Simulation summary

## NbCu2 (space group Immm, No. 71)
DFT (PBEsol) results
mean atomic volume: 13 Å^3/atom

## Y5O7 (space group C2/m), +1.5% uniaxial strain along [010]
hybrid DFT (HSE06) results
mean atomic volume: 14 Å^3/atom

## LaNa2BiS4 (space group P-1, No. 2)
MACE-MPA-0 (machine-learned potential) results
mean atomic volume: 25 Å^3/atom

## Ga3As2Sb (space group Immm, No. 71)
MACE-MPA-0 (machine-learned potential) results
mean atomic volume: 21 Å^3/atom

## V3CoN2 (space group P63/mmc, No. 194)
SevenNet-0 (machine-learned potential) results
mean atomic volume: 10 Å^3/atom

## Cu2ZnSiTe2Se2 (space group Fmm2, No. 42), at 8 gigapascals
DFT (r2SCAN) results
mean atomic volume: 22 Å^3/atom

## hexagonal FeGe, uniaxial strain ∥ [11-20]: +0.8%
DFT (PBEsol) results
mean atomic volume: 14 Å^3/atom
experiment: unstrained FeGe (P213): volume 12.89 Å³/atom (diffraction)

## CdBiI (space group P21/m, No. 11)
DFT (LDA) results
mean atomic volume: 34 Å^3/atom

## Mg3ZnO4 (space group Pmmm, No. 47)
PET-OMat-S+D3(BJ) (machine-learned potential) results
mean atomic volume: 9 Å^3/atom

## YCo (space group Cmcm, No. 63), uniaxial strain ∥ [100]: -2%
mBEEF results
mean atomic volume: 20 Å^3/atom

## Sc4IrPt2Zn (space group R-3m, No. 166)
DFT (PBEsol) results
mean atomic volume: 17 Å^3/atom

## L10 CoPt (space group P4/mmm, No. 123), uniaxial strain ∥ [001]: +1%
DFT (r2SCAN) results
mean atomic volume: 13 Å^3/atom
experiment: unstrained CoPt (P4/mmm): volume 13.34 Å³/atom (diffraction)

## CClF3 (space group Cmc21), at 3 GPa
r2SCAN+D3(BJ) results
mean atomic volume: 13 Å^3/atom

## LiCa2AgCl6 (space group R3, No. 146), at 0.5 gigapascals
PET-OMat-S (machine-learned potential) results
mean atomic volume: 25 Å^3/atom

## InS (space group I4/mmm, No. 139), at 1.5 gigapascals
DFT (PBEsol) results
mean atomic volume: 21 Å^3/atom
experiment: InS (Pnnm) at ambient pressure: volume 23.29 Å³/atom (diffraction)

## InAlP2 (space group P-4m2), +1% uniaxial strain along [001]
DFT (r2SCAN) results
mean atomic volume: 23 Å^3/atom